Computed values

Ti4TaGe5 (space group P4/mmm)
functional: PET-OMat-S (machine-learned potential)
volume: 16 Å³ per atom

LaMnAl₆ (space group P4/mmm, No. 123), ferromagnetic (001) sheets with alternating magnetization
functional: PBEsol
volume: 19 Å³ per atom

LiNaBi₂Se₄ (space group P2/m, No. 10)
functional: PET-OMat-S (machine-learned potential)
volume: 26 Å³ per atom

4H-Ge (space group P63/mmc)
functional: GFN1-xTB (tight binding)
volume: 24 Å³ per atom
experiment: Ge (Fd-3m): volume = 22.63 Å³/atom (298 K, diffraction)

VB₃ (space group R3̄m, No. 166), [11̄00] axis strained uniaxially by -0.8%
functional: PBEsol
volume: 8 Å³ per atom

Bi₈TeSe₃O₂ (space group Pm, No. 6)
functional: rev-vdW-DF2
volume: 29 Å³ per atom

Cs₄RbKP₂ (space group P6̄m2, No. 187)
functional: r2SCAN
volume: 43 Å³ per atom

B2 WMo, under biaxial strain of -1% in the (001) plane
functional: r2SCAN
volume: 16 Å³ per atom

Ti₃Fe₂Pd (space group P4/mmm, No. 123), under biaxial strain of +3% in the (001) plane
functional: SG4
volume: 14 Å³ per atom

CaLaLiIn (space group F4̄3m, No. 216)
functional: PET-MAD-S 1.6 (machine-learned potential)
volume: 29 Å³ per atom

MgZnSe₂ (space group P4/mmm, No. 123)
functional: WC
volume: 19 Å³ per atom

1T-NbS₂ (space group P3̄m1, No. 164), [11̄00] axis strained uniaxially by -1.2%
functional: r2SCAN+D3(BJ)
volume: 19 Å³ per atom

Pt₂Al (space group P6₃/mmc, No. 194)
functional: r2SCAN
volume: 15 Å³ per atom

ZrMn₂Al₅ (space group I4/mmm, No. 139)
functional: PET-OMat-S (machine-learned potential)
volume: 15 Å³ per atom

AgHg₂GaTe₄ (space group I4̄2m, No. 121), under biaxial strain of -0.75% in the (001) plane
functional: PBEsol
volume: 32 Å³ per atom

TiSHCl (space group R3m), +1.6% biaxial strain in the (0001) plane
functional: HSE06+D3
volume: 15 Å³ per atom